Calculated properties

trigonal Pb$_3$Mn$_5$S$_8$ (P3m1)
functional: PBEsol
remark: not the ground state
theoretical E$_{gap}$: 0.00 eV

tetragonal AgCuMgSiS$_4$ (I$\bar{4}$)
functional: HSE06
formation energy from the elements: -0.79 eV/atom

Pd5Ag2As (I4/mmm)
functional: r2SCAN-L
D(E) averaged from about 0.2 eV below to about 0.2 eV above E$_F$: 0.479 states/eV per atom

orthorhombic C$_4$H$_5$NO$_3$ (P2$_1$2$_1$2$_1$), pressurized to 3 GPa
functional: r2SCANh
theoretical E$_{gap}$: 5.41 eV

tetragonal ordered In$_{0.5}$Ga$_{0.375}$Al$_{0.125}$As (P$\bar{4}$m2), +3% axial strain along [110] at fixed cross-section
functional: MACE-MPA-0 (machine-learned potential)
E$_{strain}$: 5.523 meV/atom
uniaxial stress (tension positive): 2.189 GPa

Hf5Ga2Ge3 (R-3m)
functional: MACE-MPA-0 (machine-learned potential)
lowest zone-centre optic mode frequency (negative when imaginary): 47.33 cm⁻¹

tetragonal UCuP$_2$ (I4/mmm), +4.5% (001) biaxial strain, out-of-plane dimension fixed
functional: r2SCAN
magnetization M: 0.52 μB/atom
measured: unstrained UCuP2 (I4/mmm): saturation moment per atom = 0.245 μB (single crystal, magnetisation)

monoclinic TaHf$_2$S$_2$Se$_4$ (Cm)
functional: HSE06+D3(BJ)
formation energy from the elements: -1.39 eV/atom

InSiTe3, sheet, -1.5% biaxial strain in its plane
functional: r2SCAN
ionization potential: 5.40 eV

trigonal HgZn$_2$S$_2$Te (P3m1)
functional: AM05
remark: doubtful: it includes the strain energy of another functional's geometry
formation energy from the elements: -0.40 eV/atom

BaMnOsO6 (P312), -4.5% biaxial strain in the (0001) plane
functional: SCAN
magnetization M: 0.56 μB/atom

TiRhPtZn (I-4m2)
functional: HSE06
theoretical E$_{gap}$: 0.00 eV

MgTaOs2 (P4/mmm)
functional: optPBE-vdW
cell volume per atom: 15.9 Å³/atom

tetragonal zircon bismuth vanadium tetraoxide
functional: HSE06+BSE
exciton binding energy (lowest direct state): 0.463 eV
excitation energy of the lowest-lying bright excitonic state: 3.268 eV
589 nm refractive index with excitonic contributions included: 2.469
measured: BiVO4 (phase not stated): refractive index = 2.45 (single crystal, at 670 nm, mean refractive index)

monoclinic Cs$_6$H$_2$ClF$_3$ (Cm)
functional: r2SCAN
theoretical E$_{gap}$: 3.58 eV

tetragonal CrPd$_5$P (P4/mmm)
functional: r2SCAN
D(E) averaged from about 0.2 eV below to about 0.2 eV above E$_F$: 0.607 states/eV per atom
spin polarization ratio near the Fermi energy: 73.26 %
maximum spin magnetic moment on a single atom: 3.262 μ_B

trigonal HfTaGaC (P$\bar{3}$m1)
functional: PET-MAD-S 1.6 (machine-learned potential)
cell volume per atom: 15.2 Å³/atom

monoclinic tin oxalate (C2/c)
functional: RS-DDH
theoretical minimum direct energy gap: 4.671 eV

tetragonal Ca$_4$Sn$_3$O$_{10}$ (I4/mmm)
functional: r2SCAN
harmonic average of the effective mass of holes over crystal directions: 1.199 m_e

MgMnW2O8 (#3), magnetic ordering: 120° spiral
functional: PBEsol
magnetization M: 0.00 μB/atom

Y2NiZn (P21/m)
functional: PBEsol
D(E) averaged from about 0.2 eV below to about 0.2 eV above E$_F$: 0.841 states/eV per atom

orthorhombic MgPd$_3$ (Pmmn)
functional: LDA
D(E) averaged from about 0.2 eV below to about 0.2 eV above E$_F$: 0.786 states/eV per atom

YAu4In (Cmmm)
functional: PET-OMat-S (machine-learned potential)
polycrystalline shear modulus in the Voigt-Reuss-Hill approximation: 24.45 GPa
VRH-averaged elastic modulus E: 67.83 GPa
Voigt-Reuss-Hill Poisson ratio ν$_{VRH}$: 0.387
longitudinal wave velocity of the polycrystalline aggregate: 3.216 km s⁻¹
S-wave velocity of the polycrystalline material: 1.381 km s⁻¹
Debye temperature from elastic constants: 167.3 K

monoclinic Mg$_2$CrTaN$_4$ (P2/m), +1.5% uniaxial deformation along [100]
functional: TASK
maximum spin magnetic moment on a single atom: 2.964 μ_B